Simulation summary

[r2SCAN] SrCaSn [Pnma, #62]: atomic volume = 35.0 Å³ per atom; vs expt.: volume = 35.12 Å³/atom (diffraction)
[r2SCAN+U+rVV10] Cs2RbMn2Cl7 [I4/mmm]: atomic volume = 28.8 Å³ per atom
[r2SCAN+rVV10] RbCeNiSe3 [Cmcm, #63]: atomic volume = 27.6 Å³ per atom
[r2SCAN] Nb3VMn2 [P4/mmm]: atomic volume = 14.7 Å³ per atom
[r2SCAN+rVV10] C4H12Br4CuN2 [C2/c]: atomic volume = 12.4 Å³ per atom
[r2SCAN+U] BiCu2F6 [P-1, #2]: atomic volume = 13.4 Å³ per atom
[r2SCAN] Zr4TaZn5 [P4/mmm, #123]: atomic volume = 17.8 Å³ per atom
[r2SCAN+U] CsCoPO4 [P21/c]: atomic volume = 16.8 Å³ per atom; vs expt.: volume = 16.73 Å³/atom (diffraction)
[r2SCAN+U+rVV10] PbMn2I8 [C2/m, #12]: atomic volume = 44.7 Å³ per atom
[r2SCAN] Cu3Ag [Cmmm]: atomic volume = 13.0 Å³ per atom
[r2SCAN] Ba2PdNbO6 [Fm-3m]: atomic volume = 13.7 Å³ per atom
[r2SCAN] Ba2AgCuSe2F2 [P-4m2, #115]: atomic volume = 21.5 Å³ per atom